Simulation summary

At the r2SCAN meta-GGA level, intermetallic Sc$_{2}$HfRh$_{4}$Zn (R$\bar{3}$m) shows a free-carrier plasma energy without interband screening of 3.36 eV, a lowest principal unscreened plasma frequency of 3.27 eV, a lowest volume plasmon energy E$_{p}$ of 12.32 eV, a localised surface plasmon Q factor (−ε$_{1}$/ε$_{2}$) for 633 nm light of 0.21, a solar absorptance at zero transmittance of 44 % and a light transmittance τ$_{v}$ of a 10 nm layer of 39 %.

According to r2SCAN meta-GGA, intermetallic MgRh$_{2}$Sn (Fm$\bar{3}$m) has a free-carrier plasma energy without interband screening of 4.70 eV, a lowest volume plasmon energy E$_{p}$ of 18.25 eV, a solar absorptance at zero transmittance of 47 %, a light transmittance τ$_{v}$ of a 10 nm layer of 29 % and an average interband dielectric loss factor ε″ over the 800–2500 nm band of 21.

At the r2SCAN meta-GGA level, intermetallic Mg$_{4}$In (I4/m) shows a free-carrier plasma energy without interband screening of 7.39 eV, a lowest principal unscreened plasma frequency of 7.32 eV, a lowest volume plasmon energy E$_{p}$ of 11.39 eV, a localised surface plasmon Q factor (−ε$_{1}$/ε$_{2}$) for 633 nm light of 2.4, a solar absorptance at zero transmittance of 13 % and a light transmittance τ$_{v}$ of a 10 nm layer of 19 %.

According to r2SCAN meta-GGA, the niobium aluminum nitride Nb$_{3}$Al$_{2}$N (P4$_{1}$32) has a free-carrier plasma energy without interband screening of 1.87 eV, a lowest volume plasmon energy E$_{p}$ of 19.59 eV, a solar absorptance at zero transmittance of 43 %, a light transmittance τ$_{v}$ of a 10 nm layer of 23 % and an average interband dielectric loss factor ε″ over the 800–2500 nm band of 44.

According to r2SCAN+rVV10, the lithium barium mercury antimonide Li$_{3}$Ba$_{2}$HgSb$_{4}$ (P$\bar{4}$m2) has a free-carrier plasma energy without interband screening of 4.33 eV, a lowest principal unscreened plasma frequency of 0.24 eV, a lowest volume plasmon energy E$_{p}$ of 11.46 eV, a solar absorptance at zero transmittance of 54 %, a light transmittance τ$_{v}$ of a 10 nm layer of 42 % and a spectral width of the indefinite-permittivity range of 1.00 eV.

At the r2SCAN meta-GGA level, intermetallic Fe$_{2}$RhAu (P4/mmm) shows a free-carrier plasma energy without interband screening of 6.01 eV, a lowest principal unscreened plasma frequency of 5.90 eV, a localised surface plasmon Q factor (−ε$_{1}$/ε$_{2}$) for 633 nm light of 0.36, a solar absorptance at zero transmittance of 37 %, a light transmittance τ$_{v}$ of a 10 nm layer of 20 % and a spectral width of the indefinite-permittivity range of 0.00 eV.

According to r2SCAN meta-GGA, intermetallic Ta$_{5}$Nb$_{4}$Rh (P4/mmm) has a free-carrier plasma energy without interband screening of 6.01 eV, a lowest principal unscreened plasma frequency of 4.15 eV, a lowest volume plasmon energy E$_{p}$ of 21.65 eV, a localised surface plasmon Q factor (−ε$_{1}$/ε$_{2}$) for 633 nm light of 0.59, a solar absorptance at zero transmittance of 32 % and a light transmittance τ$_{v}$ of a 10 nm layer of 27 %.

At the r2SCAN meta-GGA level, intermetallic ScAg$_{6}$Zn$_{5}$ (Cmmm) shows a free-carrier plasma energy without interband screening of 5.15 eV, a lowest principal unscreened plasma frequency of 4.60 eV, a lowest volume plasmon energy E$_{p}$ of 10.70 eV, a localised surface plasmon Q factor (−ε$_{1}$/ε$_{2}$) for 633 nm light of 0.72, a solar absorptance at zero transmittance of 27 % and a light transmittance τ$_{v}$ of a 10 nm layer of 21 %.

At the r2SCAN meta-GGA level, Zr$_{5}$SiSb$_{2}$ (I4/mcm) shows a free-carrier plasma energy without interband screening of 2.94 eV, a lowest principal unscreened plasma frequency of 2.31 eV, a lowest volume plasmon energy E$_{p}$ of 17.50 eV, a solar absorptance at zero transmittance of 46 %, a light transmittance τ$_{v}$ of a 10 nm layer of 32 % and a spectral width of the indefinite-permittivity range of 0.00 eV.

According to r2SCAN meta-GGA, Sc6Ag5Bi (Immm) has a free-carrier plasma energy without interband screening of 3.05 eV, a lowest principal unscreened plasma frequency of 2.70 eV, a lowest volume plasmon energy E$_{p}$ of 11.80 eV, a solar absorptance at zero transmittance of 49 %, a light transmittance τ$_{v}$ of a 10 nm layer of 38 % and a spectral width of the indefinite-permittivity range of 0.00 eV.

According to r2SCAN meta-GGA, the palladium telluride Pd$_{3}$Te$_{4}$ (C2/m) has a free-carrier plasma energy without interband screening of 4.11 eV, a lowest principal unscreened plasma frequency of 3.68 eV, a localised surface plasmon Q factor (−ε$_{1}$/ε$_{2}$) for 633 nm light of 0.91, a solar absorptance at zero transmittance of 29 %, a light transmittance τ$_{v}$ of a 10 nm layer of 30 % and an average interband dielectric loss factor ε″ over the 800–2500 nm band of 57.

At the r2SCAN meta-GGA level, intermetallic La$_{2}$PdSn$_{2}$ (C2/m) shows a free-carrier plasma energy without interband screening of 1.75 eV, a lowest principal unscreened plasma frequency of 1.57 eV, a lowest volume plasmon energy E$_{p}$ of 12.41 eV, a solar absorptance at zero transmittance of 52 %, a light transmittance τ$_{v}$ of a 10 nm layer of 30 % and a spectral width of the indefinite-permittivity range of 0.00 eV.

According to r2SCAN meta-GGA, intermetallic PaPt$_{2}$Al (P6$_{3}$/mmc) has a free-carrier plasma energy without interband screening of 3.55 eV, a lowest principal unscreened plasma frequency of 3.30 eV, a solar absorptance at zero transmittance of 50 %, a light transmittance τ$_{v}$ of a 10 nm layer of 32 % and an average interband dielectric loss factor ε″ over the 800–2500 nm band of 26.

According to r2SCAN meta-GGA, the barium nickel arsenide BaNi$_{2}$As$_{2}$ (C2/c) has a free-carrier plasma energy without interband screening of 2.84 eV, a lowest principal unscreened plasma frequency of 2.52 eV, a lowest volume plasmon energy E$_{p}$ of 13.22 eV, a localised surface plasmon Q factor (−ε$_{1}$/ε$_{2}$) for 633 nm light of 0.28, a solar absorptance at zero transmittance of 47 % and a light transmittance τ$_{v}$ of a 10 nm layer of 48 %. Experimentally, BaNi2As2 (I4/mmm) has a plasma energy of 4.67 eV (single crystal, in the basal plane, 300 K, reflectance).

According to r2SCAN meta-GGA, Ce2Rh3Be (R-3m) has a free-carrier plasma energy without interband screening of 2.98 eV, a lowest principal unscreened plasma frequency of 2.60 eV, a lowest volume plasmon energy E$_{p}$ of 13.81 eV, a solar absorptance at zero transmittance of 40 %, a light transmittance τ$_{v}$ of a 10 nm layer of 14 % and a spectral width of the indefinite-permittivity range of 0.00 eV.

According to r2SCAN meta-GGA, intermetallic Rh$_{4}$PtGa$_{5}$ (P4/mmm) has a free-carrier plasma energy without interband screening of 4.81 eV, a lowest principal unscreened plasma frequency of 4.58 eV, a lowest volume plasmon energy E$_{p}$ of 19.00 eV, a solar absorptance at zero transmittance of 43 %, a light transmittance τ$_{v}$ of a 10 nm layer of 33 % and a spectral width of the indefinite-permittivity range of 0.00 eV.

At the r2SCAN+rVV10 level, intermetallic Ga$_{2}$SnBi$_{2}$ (I4/mmm) shows a free-carrier plasma energy without interband screening of 7.77 eV, a lowest principal unscreened plasma frequency of 7.34 eV, a lowest volume plasmon energy E$_{p}$ of 14.10 eV, a localised surface plasmon Q factor (−ε$_{1}$/ε$_{2}$) for 633 nm light of 1.3, a solar absorptance at zero transmittance of 18 % and a light transmittance τ$_{v}$ of a 10 nm layer of 12 %.

At the r2SCAN meta-GGA level, the vanadium sulfide V$_{5}$S$_{4}$ (I4/m) shows a free-carrier plasma energy without interband screening of 1.78 eV, a lowest principal unscreened plasma frequency of 1.10 eV, a lowest volume plasmon energy E$_{p}$ of 22.32 eV, a solar absorptance at zero transmittance of 49 %, a light transmittance τ$_{v}$ of a 10 nm layer of 26 % and a spectral width of the indefinite-permittivity range of 0.00 eV.

At the r2SCAN+rVV10 level, Y8InSe4 (I4/m) shows a free-carrier plasma energy without interband screening of 1.92 eV, a lowest principal unscreened plasma frequency of 1.83 eV, a lowest volume plasmon energy E$_{p}$ of 14.32 eV, a solar absorptance at zero transmittance of 52 %, a light transmittance τ$_{v}$ of a 10 nm layer of 41 % and a spectral width of the indefinite-permittivity range of 0.00 eV.

At the r2SCAN meta-GGA level, intermetallic Cu$_{12}$ZnAl$_{3}$ (P4/mmm) shows a free-carrier plasma energy without interband screening of 8.34 eV, a lowest principal unscreened plasma frequency of 8.07 eV, a lowest volume plasmon energy E$_{p}$ of 13.20 eV, a localised surface plasmon Q factor (−ε$_{1}$/ε$_{2}$) for 633 nm light of 4.7, a solar absorptance at zero transmittance of 20 % and a light transmittance τ$_{v}$ of a 10 nm layer of 56 %.

At the r2SCAN meta-GGA level, intermetallic BaTl$_{4}$ (C2/m) shows a free-carrier plasma energy without interband screening of 3.30 eV, a lowest principal unscreened plasma frequency of 2.75 eV, a lowest volume plasmon energy E$_{p}$ of 9.47 eV, a localised surface plasmon Q factor (−ε$_{1}$/ε$_{2}$) for 633 nm light of 0.40, a solar absorptance at zero transmittance of 33 % and a light transmittance τ$_{v}$ of a 10 nm layer of 19 %.

According to r2SCAN meta-GGA, intermetallic YTi$_{3}$Bi$_{4}$ (Fmmm) has a free-carrier plasma energy without interband screening of 2.42 eV, a lowest principal unscreened plasma frequency of 1.25 eV, a lowest volume plasmon energy E$_{p}$ of 16.24 eV, a solar absorptance at zero transmittance of 45 %, a light transmittance τ$_{v}$ of a 10 nm layer of 23 % and a spectral width of the indefinite-permittivity range of 0.00 eV.

At the r2SCAN+rVV10 level, La$_{4}$P$_{2}$SeBr (P2/m) shows a free-carrier plasma energy without interband screening of 3.33 eV, a lowest principal unscreened plasma frequency of 2.53 eV, a lowest volume plasmon energy E$_{p}$ of 1.84 eV, a transparency window width above the plasmon energy of 0.00 eV, a solar absorptance at zero transmittance of 54 % and a light transmittance τ$_{v}$ of a 10 nm layer of 80 %.

According to r2SCAN+rVV10, the cobalt iridium telluride Co$_{3}$IrTe$_{8}$ (C2/m) has a free-carrier plasma energy without interband screening of 3.95 eV, a lowest principal unscreened plasma frequency of 2.97 eV, a lowest volume plasmon energy E$_{p}$ of 19.12 eV, a solar absorptance at zero transmittance of 45 %, a light transmittance τ$_{v}$ of a 10 nm layer of 24 % and a spectral width of the indefinite-permittivity range of 0.00 eV.

According to r2SCAN meta-GGA, Sc2Mo4Al3C3 (Cmcm) has a free-carrier plasma energy without interband screening of 2.15 eV, a lowest principal unscreened plasma frequency of 1.85 eV, a lowest volume plasmon energy E$_{p}$ of 17.63 eV, a solar absorptance at zero transmittance of 44 %, a light transmittance τ$_{v}$ of a 10 nm layer of 27 % and a spectral width of the indefinite-permittivity range of 0.00 eV.

According to r2SCAN+rVV10, Y$_{4}$PtTe$_{2}$S (P2/m) has a free-carrier plasma energy without interband screening of 2.48 eV, a lowest principal unscreened plasma frequency of 2.08 eV, a lowest volume plasmon energy E$_{p}$ of 15.28 eV, a solar absorptance at zero transmittance of 61 %, a light transmittance τ$_{v}$ of a 10 nm layer of 58 % and a spectral width of the indefinite-permittivity range of 0.00 eV.

According to r2SCAN meta-GGA, Zr$_{3}$GeAs$_{2}$ (Immm) has a free-carrier plasma energy without interband screening of 5.14 eV, a lowest principal unscreened plasma frequency of 4.96 eV, a lowest volume plasmon energy E$_{p}$ of 18.23 eV, a solar absorptance at zero transmittance of 50 %, a light transmittance τ$_{v}$ of a 10 nm layer of 28 % and a spectral width of the indefinite-permittivity range of 0.00 eV.

According to r2SCAN meta-GGA, intermetallic La$_{3}$Ni$_{4}$In$_{4}$ (Immm) has a free-carrier plasma energy without interband screening of 3.24 eV, a lowest principal unscreened plasma frequency of 2.52 eV, a lowest volume plasmon energy E$_{p}$ of 12.31 eV, a solar absorptance at zero transmittance of 41 %, a light transmittance τ$_{v}$ of a 10 nm layer of 20 % and a spectral width of the indefinite-permittivity range of 0.00 eV.

At the r2SCAN meta-GGA level, La2MnZnC (P4/mmm) shows a free-carrier plasma energy without interband screening of 2.74 eV, a lowest principal unscreened plasma frequency of 1.83 eV, a lowest volume plasmon energy E$_{p}$ of 12.74 eV, a localised surface plasmon Q factor (−ε$_{1}$/ε$_{2}$) for 633 nm light of 0.25, a solar absorptance at zero transmittance of 44 % and a light transmittance τ$_{v}$ of a 10 nm layer of 32 %.

At the r2SCAN meta-GGA level, the neodymium osmium boride NdOs$_{4}$B$_{4}$ (P4$_{2}$/n) shows a free-carrier plasma energy without interband screening of 2.02 eV, a lowest volume plasmon energy E$_{p}$ of 20.10 eV, a solar absorptance at zero transmittance of 52 %, a light transmittance τ$_{v}$ of a 10 nm layer of 21 %, a spectral width of the indefinite-permittivity range of 0.00 eV and an average interband dielectric loss factor ε″ over the 800–2500 nm band of 18.

At the r2SCAN meta-GGA level, intermetallic YInSn$_{2}$ (I4/mmm) shows a free-carrier plasma energy without interband screening of 5.75 eV, a lowest principal unscreened plasma frequency of 4.93 eV, a lowest volume plasmon energy E$_{p}$ of 13.15 eV, a localised surface plasmon Q factor (−ε$_{1}$/ε$_{2}$) for 633 nm light of 0.38, a solar absorptance at zero transmittance of 28 % and a light transmittance τ$_{v}$ of a 10 nm layer of 12 %.

At the r2SCAN+rVV10 level, Y6Sb3PSe2 (C2/m) shows a free-carrier plasma energy without interband screening of 3.74 eV, a lowest principal unscreened plasma frequency of 3.62 eV, a lowest volume plasmon energy E$_{p}$ of 1.09 eV, a transparency window width above the plasmon energy of 0.00 eV, a solar absorptance at zero transmittance of 63 % and a light transmittance τ$_{v}$ of a 10 nm layer of 47 %.